Calculated properties

formula & symmetry & system & method & remark & result & observed \\
\hline
monoclinic O₅SnW & Pm & - & PET-OMat-S (machine-learned potential) & - & G_H 65.73 GPa; E_Hill 166.5 GPa; ν_VRH 0.267; polycrystalline P-wave velocity 5.691 km s⁻¹; polycrystalline shear wave velocity 3.210 km s⁻¹; Θ_D (elastic) 438.7 K & - \\
monoclinic In₂O₃ & C2/m & - & r²SCAN+D4 & - & theoretical lowest direct band-gap energy E_dir 1.570 eV & In2O3 (cubic bixbyite, Ia-3): band gap 2.7 eV (single crystal, photoemission) \\
rhombohedral F₆LiPt & R3̄ & +1% [0001] uniaxial strain & revTPSS & - & cell volume per atom 12.8 Å³ per atom & - \\
cubic BiO₆Sr₂Ti & Fm3̄m & using the Sr₂AlBiO₆ cell parameters & DFT-PBEsol & - & average nearest-neighbor distance 2.089 Å; average of the 6 shortest interatomic distances from the Ti site 1.881 Å & - \\
cubic AuIrTi₆ & Pm3̄ & +3% [001] uniaxial strain & DFT-PBE & - & mean density of states in a window of roughly ±0.2 eV centred on E_F 1.240 states/eV per atom & - \\
hexagonal ordered W₀.₅Mo₀.₅Se₂ & P6̄m2 & +2% biaxial strain parallel to (0001) & r²SCAN+D3(BJ) & - & strain perpendicular to the (0001) plane -0.872 % & - \\
orthorhombic Ca₂PtZn & Amm2 & -1.6% [010] uniaxial strain & PET-MAD-S 1.6 (machine-learned potential) & - & cell volume per atom 24.2 Å³ per atom & - \\
L10 NiFe & P4/mmm & - & DFT (r2SCAN) & - & magnetic moment per atom 1.71 μB per atom & NiFe (alloy, Fm-3m): saturation moment per atom 1.64 μB (magnetic induction) \\
monoclinic Ca₂O₄Si & P2₁/c & - & DFT (r2SCAN) & - & formation enthalpy -3.32 eV atom⁻¹ & formation enthalpy -551.5 kcal/mol, or -3.416 eV/atom (β, 298 K) \\
hexagonal CaIr₆Si₄Zr & P6/mmm & - & PET-OMAD-S (machine-learned potential) & - & cell volume per atom 15.7 Å³ per atom & - \\
CdZnS2 & P3m1 & -3.6% uniaxial strain along [0001], other dimensions held & DFT-PBEsol & - & average nearest-neighbor distance 2.344 Å; shortest center-to-vertex distance in the Cd coordination polyhedron 2.455 Å; longest Cd–neighbour distance in the first coordination sphere 2.473 Å & - \\
cubic O₆PbSrTi₂ & Fm3̄m & +1.5% [111] uniaxial strain & DFT-PBE & - & energy relative to the unstrained structure 2.071 meV/atom; uniaxial stress (tension positive) 3.768 GPa & - \\
rhombohedral AgCuPdSn & R3m & under an applied pressure of 9 GPa & DFT (r2SCAN) & - & theoretical band-gap energy 0.00 eV & - \\
Tl & Im-3m & - & DFT-PBE & - & a 3.972 Å; mass density 10.83 g/cm3; average nearest-neighbor distance 3.440 Å & a = 3.882 Å (β, cI2), density 11.75 g/cm³ (β, bcc, high-temperature phase, actual measurement temperature unclear) \\
monoclinic ordered Al₀.₂₅In₀.₇₅N & Cm & - & DFT (LDA) & - & cell volume per atom 13.8 Å³ per atom & - \\
monoclinic Hf₂Se₃Te₃Zr & Cm & uniaxial strain ∥ [010]: +2%, transverse dimensions constant & vdW-DF2 & - & mean density of states in a window of roughly ±0.2 eV centred on E_F 0.143 states/eV per atom & - \\
InGa3N4 & P-6m2 & on the lattice of InAl3N4 & DFT (r2SCAN) & - & hole effective mass m_h* harmonically averaged over directions 0.609 m0 & - \\
trigonal AlBNP & P3m1 & - & DFT-PBEsol & - & bulk modulus K 171 GPa & - \\
Pb3ZnTe4 & R-3m & at 6 GPa & DFT-PBEsol & - & cell volume per atom 27.6 Å³ per atom & - \\
B4 OZn & - & -2% [11̄00] uniaxial strain & SevenNet-l3i5 (machine-learned potential) & without LO-TO splitting & highest optical phonon frequency at Γ 516 cm^-1 & unstrained OZn (P63mc): highest zone-centre phonon 551.7 cm⁻¹ (single crystal, 10 K, inelastic neutron scattering) \\
ZrPtS4 & P2/m & - & PBE+D3(BJ) & - & shortest center-to-vertex distance in the Pt coordination polyhedron 2.422 Å; longest Pt–neighbour distance in the first coordination sphere 2.447 Å & - \\
Mo2S3Te & P-6m2 & P3m1 order with 15% unlike pairs & MACE-MPA-0+D3(BJ) (machine-learned potential) & - & cell volume per atom 19.0 Å³ per atom & - \\
monoclinic GaLiS₂ & P2₁ & - & DFT-PBE & doubtful: it includes the strain energy of another functional's geometry & ΔE vs. Pna21 order 45.75 meV/atom & - \\
rock salt HNa & - & +2% biaxial strain parallel to (001) & hybrid DFT (HSE06) & - & theoretical lowest direct band-gap energy E_dir 5.692 eV & - \\